Formula & Space group & System & Theory & Remark & Result & experiment \\
\hline
TiNb$_3$Co$_8$ & P-4m2 & neutral Nb vacancy (next to 12 Co and 4 Nb), supercell of 24 atoms & PBEsol & - & density of states within about 0.4 eV of the Fermi energy 1.415 states/eV per atom & - \\
MnS & R-3m & Sb substituting for Mn, 1 in 14 & r²SCAN+rVV10 & doubtful: it includes the strain energy of another functional's geometry & ΔE$_{sub}$ 3.77 eV & - \\
Ti$_5$Al$_2$C$_3$ & R-3m & Nb substitutional on Ti (site 1 of 3), 6.67% Nb doping & SCAN & - & density of states within about 0.4 eV of the Fermi energy 0.326 states/eV per atom & - \\
SnGe$_2$SiO$_8$ & P-1 & - & MACE-MPA-0 (machine-learned potential) & - & polycrystalline shear modulus in the Voigt-Reuss-Hill approximation 128.7 GPa; Hill-averaged Young's modulus 321.3 GPa & - \\
1T-lithium titanium disulfide(10-10) surface & P-3m1 & 14.7 Å slab & PBE & - & calculated band-gap energy 0.00 eV & - \\
rutile tin(IV) oxide(0 0 1) surface & P4$_2$/mnm & 4.8 Å slab & vdW-DF-cx & - & calculated direct gap E$_g$,dir 0.446 eV & bulk SnO2 (rutile, P42/mnm): band gap 3.5 eV \\
K$_4$HfCS$_6$(0 1 0) surface & Imm2 & 11.3 Å slab & r²SCAN & - & valence band maximum below the vacuum level 5.08 eV & - \\
SnPbS$_2$ & - & film, in (110) orientation,, slab thickness ca. 12 Å, Miller indices {100} referred to the underlying cubic lattice & HSE06@PBE & - & electron affinity χ 2.91 eV & - \\
Fe$_3$Ni$_2$Au$_3$ & P2/m & - & PET-OMat-S (machine-learned potential) & - & ΔE$_f$ 0.11 eV per atom & - \\
ordered RuGe$_{0.5}$Si$_{0.5}$ & P2$_1$ & - & LAK & doubtful: it includes the strain energy of another functional's geometry & ΔE$_f$ -0.44 eV per atom & - \\
gold(1 1 1) surface & - & 21.2 Å slab & PBEsol & - & work function Φ 5.30 eV & work function 5.5 eV ((111) face, two-photon photoemission) \\
wolframite-type ScTaO4 & P2/c & (010) surface, 11.4 Å film & HSEsol & - & electron affinity χ 2.58 eV & - \\
Y3Sc2InN6 & Cm & - & PBE & doubtful: it includes the strain energy of another functional's geometry & ΔE$_f$ -1.39 eV per atom & - \\
CuIn$_4$(1 1 0) surface & Ccce & 5.4 Å slab & PBEsol & - & density of states within about 0.2 eV of the Fermi energy 0.531 states/eV per atom & - \\
In$_3$GaN$_3$As(11-20) surface & P3m1 & 7.1 Å slab & PET-OMat-S (machine-learned potential) & - & surface formation energy 0.49 J m-2 & - \\
NaScO2 & R-3m & Cd substituting for Na, under +4.5% of biaxial strain in the (0001) plane, 1 in 7 & SevenNet-l3i5 (machine-learned potential) & - & ΔE$_{sub}$ 3.03 eV & - \\